formula	space group	case	theory	result	experiment
gray antimony (Sb)	-	-2.4% [0001] uniaxial strain	DFT-PBE	lattice constant a 4.389 Å; density 6.507 g/cm³; mean distance to the nearest neighbour 2.949 Å; shortest distance from Sb to its first shell of neighbours 2.949 Å; longest distance from Sb to its first shell of neighbours 2.949 Å; mean transverse strain 0.465 %	unstrained Sb (R-3m): a = 4.308, c = 11.274 Å; unstrained Sb (antimony, A7 (arsenic type), R-3m): density 6.7 g/cm³
titanium tantalum carbide (TiTaC₂)	Pmmn, #59	-	r2SCAN+rVV10	volume 10.6 Å³ per atom	-
cadmium tin sulfide (CdSnS₂)	I4/mcm, #140	-	DFT-PBEsol	formation energy -0.04 eV per atom	-
magnesium zinc oxide (MgZn₃O₄)	P3m1, #156	+1.6% [1-100] uniaxial strain	DFT (LDA)	volume 11.5 Å³ per atom	-